## A-site-ordered perovskite LaCu3Ru4O12
DFT-r2SCAN results
R(450 nm): 23 %
R(550 nm): 23 %
R(633 nm): 32 %
R(650 nm): 31 %

## Au3Zn2Sn2 (space group C2/m)
DFT-r2SCAN results
hyperbolic bandwidth: 0.00 eV
interband ε_2 averaged over 800–2500 nm: 50

## rhombohedral Ba2PtCuZn6 (space group R-3m, No. 166)
DFT-r2SCAN results
C11: 98.8 GPa
C12: 54.4 GPa
C13: 44.4 GPa
C33: 82.4 GPa
C44: 28.5 GPa
C14: -20.6 GPa

## tetragonal EuIr2Si2 (space group I4/mmm, No. 139)
DFT-r2SCAN results
free-carrier plasma energy without interband screening: 3.23 eV
lowest of the three principal unscreened plasma energies: 2.73 eV
lowest plasmon energy: 16.92 eV
percentage of solar radiation absorbed by an opaque slab: 48 %
VLT (10 nm film): 33 %
hyperbolic bandwidth: 0.00 eV
experimental value: plasma energy = 3 eV (single crystal, infrared reflectivity)

## hexagonal Rb3TeSe2 (space group P-62m, No. 189)
r2SCAN+rVV10 results
ΔE_f: -1.1 eV atom⁻¹

## LaY2PdPt2Sn3 (space group Amm2)
DFT-r2SCAN results
ratio of absorption cross-section to particle volume for a small sphere suspended in water at wavelengths of 400 to 700 nm: 14 μm²/μm³
ratio of absorption cross-section to particle volume for a small sphere suspended in water at wavelengths of 700 to 1350 nm: 4.0 μm²/μm³

## orthorhombic InGa2N3 (space group Cmc2_1, No. 36)
DFT-r2SCAN results
electron DOS effective mass: 0.14 mₑ
effective DOS N_c (T = 300 K): 1.3e+18 cm^-3
energy of the next conduction band above the lowest one: 2.58 eV
hole effective mass m_p*: 1.5 mₑ
valence band DOS mass: 2.3 mₑ
effective valence band density of states (300 K): 8.9e+19 cm^-3

## orthorhombic LiAg2IBr2 (space group Cmc2_1, No. 36)
r2SCAN+rVV10 results
mean net atomic charge of Li from Bader analysis: 0.89 e
mean net atomic charge of Ag from Bader analysis: 0.45 e
mean net atomic charge of I from Bader analysis: -0.57 e
mean net atomic charge of Br from Bader analysis: -0.61 e